With vdW-DF-cx, we obtain for AgCa2AlTe4 (I-42m, no. 121) a directional harmonic mean hole mass ⟨1/mh*⟩⁻¹ of 2.143 m_e.

Calculations on Zr2Mo2CrC5 (R3m) with r2SCAN meta-GGA yield a net magnetic moment μ of 0.2 μB per atom.

Calculations on SmTi2FeN (P4/mmm, no. 123) (at p = 3 GPa) with DFT (PBEsol) yield a net magnetic moment μ of 1.4 μB per atom.

Calculations on AgCuIn2S4 (I-42m, no. 121) ([001], [110] shear strain component = +3.38%) with DFT (PBEsol) yield a R(589 nm) of 25.11 %, a n(589 nm) of 2.760, an extinction coefficient at 589 nm of 0.778, a n(193 nm) of 2.030 and an extinction coefficient at 193 nm of 1.879.

When CO2 (alpha-CO2 (cubic), Pa-3) is measured, the highest zone-centre phonon is 2344 cm⁻¹ (film, 65 K, infrared transmission spectroscopy). Calculations on CO2 (Pnma) with PET-MAD-S 1.6+D3(BJ) (machine-learned potential) (remark: without LO-TO splitting) yield a highest phonon wavenumber at q = 0 (without LO–TO splitting) of 2330 cm-1.

Calculations on Sc5Ge3 (P63/mcm, no. 193) ((0001)-plane biaxial strain: -3%) with MS0 (remark: doubtful: the average over energy may be far from the value at the Fermi level itself, and can even change the other way) yield a density of states within about 0.4 eV of the Fermi energy of 0.512 states/eV per atom.

Calculations on SnMoSe4 (C2/m, no. 12) with HSE06 hybrid DFT yield a calculated bandgap energy of 0.0 eV.

With HSEsol, we obtain for Sc3InAlN5 (R3m, no. 160) (at p = 6 GPa) a calculated direct band gap of 2.749 eV.

Calculations on KIrSe2 (R-3m, no. 166) with HSE06 hybrid DFT yield a calculated bandgap energy of 1.9 eV.

With optB88-vdW, we obtain for CBr3F3Ge (C2/m, no. 12) (at p = 2 GPa) an electron effective mass of 1.48 m_e.

Calculations on Cs2InBiBr6 (Fm-3m, no. 225) ((001)-plane biaxial strain: -2%) with HSE06 hybrid DFT yield a calculated bandgap energy of 1.0 eV.

Calculations on Cu2CrSe4 (I-42m, no. 121) with r²SCAN+rVV10 yield a mean atomic volume of 22 A^3/atom.